Simulation summary

formula  symmetry  system  method  remark  result  observed
Au3NbSe4  P-43m  -  HSE  -  volume 28.3 Å³ per atom  -
La2Pd2Sn  Immm  -  optB88-vdW  -  density of states within about 0.2 eV of the Fermi level 0.414 states/eV per atom  -
Ge1 In2 N4 Zn1  I-4, #82  -  r2SCAN+D3(BJ)-ATM  -  volume 13.2 Å³ per atom  -
Al3 Ge2 Pt1 Zr3  P-62m, #189  -  HSE12s  -  density of states within about 0.2 eV of the Fermi level 0.600 states/eV per atom  -
Cd1 Cu2 Ge1 Te4  I-42m, #121  -  r2SCAN+D3(BJ)  doubtful: it includes the strain energy of another functional's geometry  energy of formation -0.20 eV per atom  -
Heusler Co<sub>2</sub>MnGa  -  -  r²SCAN  -  density of states within about 0.2 eV of the Fermi level 0.670 states/eV per atom; mean Fermi velocity 2.279 10⁵ m/s; spin polarisation near the Fermi level 15.95 %; largest spin moment on one atom 3.003 μB  ordered moment 3 μB (L21, for Mn)
BaCdSe2O6  R-3  -  SCAN+rVV10  -  energy of formation -1.65 eV per atom  -
CdHg3ZnS5  Imm2  at 2 GPa  GGA-PBEsol  -  lowest optical phonon at the zone centre (negative if imaginary) 17.62 cm⁻¹  -
Br1 O1 Sc1  Imma, #74  -  HSE06+D3(BJ)  -  lowest optical phonon at the zone centre (negative if imaginary) 45.49 cm⁻¹  -
In1 S6 Sc3 Tl2  C2/m, #12  -  r²SCAN  -  hole mass (harmonic mean over directions) 0.323 m_e  -
ZrTeS4  C2/m  -  GLLB-SC  -  theoretical smallest direct gap 1.779 eV  -
Ge5 Pb3  Pmm2, #25  -  LDA  -  bulk modulus 51 GPa  -
Ir5 Mo1  Cmmm, #65  -  r²SCAN  -  density of states within about 0.2 eV of the Fermi level 0.673 states/eV per atom  -
Al1 Pd1 Si2 Y1  I-4m2, #119  -  r2SCAN+rVV10  -  volume 16.9 Å³ per atom  -
Ni5Al3  Cmmm  +2% biaxial strain in the (100) plane  r²SCAN  -  density of states within about 0.2 eV of the Fermi level 0.515 states/eV per atom; energy relative to the unstrained cell 4.519 meV/atom; mean in-plane stress, positive in tension 2.319 GPa  -
Mn4STe3  R3m  -  GGA-PBEsol  not the ground state  density of states within about 0.2 eV of the Fermi level 0.648 states/eV per atom; spin polarisation near the Fermi level -41.53 %; largest spin moment on one atom 4.314 μB  -
Mg3Cd2HgSe6  P3m1  -  GGA-PBEsol  -  elastic Debye temperature 190.4 K  -
ordered Mg<sub>0.8</sub>Zn<sub>0.2</sub>S<sub>0.8</sub>Te<sub>0.2</sub>  I-4, #82  -  GGA-PBEsol  -  static permittivity 7.8  -
Ag1 Cl6 Ge1 K1  F-43m, #216  -  LDA+SOC  without LO-TO splitting  top optical phonon 343 cm⁻¹  -
F2 O6 P2 Ti1  P-3, #147  -  LDA  doubtful: it includes the strain energy of another functional's geometry  energy of formation -2.84 eV per atom  -
ordered WS<sub>1.25</sub>Se<sub>0.75</sub>  P3m1, #156  at 1.5 GPa  GFN1-xTB (tight binding)  -  theoretical band gap 0.96 eV  -
Cu1 Ni2 Sn1  I4/mmm, #139  -  WC  -  density of states within about 0.2 eV of the Fermi level 0.573 states/eV per atom; mean Fermi velocity 5.127 10⁵ m/s  -
NaTlSe2  P-6m2  -  PET-OMAD-S (machine-learned potential)  -  energy of formation -0.49 eV per atom  -
Ag2 Be1 Se4 Ti1  I-4, #82  -  HSE  -  theoretical smallest direct gap 2.322 eV  -
Bi2MoO6  I-42m  -  TM  -  volume 15.7 Å³ per atom  Bi2MoO6 (Pca21): volume 13.62 Å³/atom (diffraction)
GaPO4  F-43m  -  r²SCAN  -  volume 18.7 Å³ per atom  GaPO4 (P3121): volume 12.60 Å³/atom (173 K, diffraction)
Au1 In1 Pd1  Imma, #74  on the lattice of NiAuIn  r²SCAN  -  density of states within about 0.2 eV of the Fermi level 0.318 states/eV per atom  -
Gd1 O4 Ta1  P2/c, #13  +3% shear strain between [010] and [100]  HSE  -  largest spin moment on one atom 6.939 μB; energy relative to the unstrained cell 2.578 meV/atom; shear stress 2.170 GPa  -
Cd2 Ru1  P4/mmm, #123  -  HSE  -  bulk modulus 90 GPa  -
ordered Hg<sub>0.5</sub>Zn<sub>0.5</sub>Se<sub>0.75</sub>Te<sub>0.25</sub>  Cm, #8  -1.2% biaxial strain in the (001) plane  HSE  -  theoretical smallest direct gap 0.723 eV  -
Ba1 Cu2 S2  I4<sub>1</sub>/amd, #141  -3% biaxial strain in the (001) plane  HSE  -  theoretical band gap 2.62 eV  unstrained Ba1 Cu2 S2 (phase not stated): band gap 2.3 eV
LiNiH3  Pm-3m  -  MS1  -  volume 6.7 Å³ per atom  -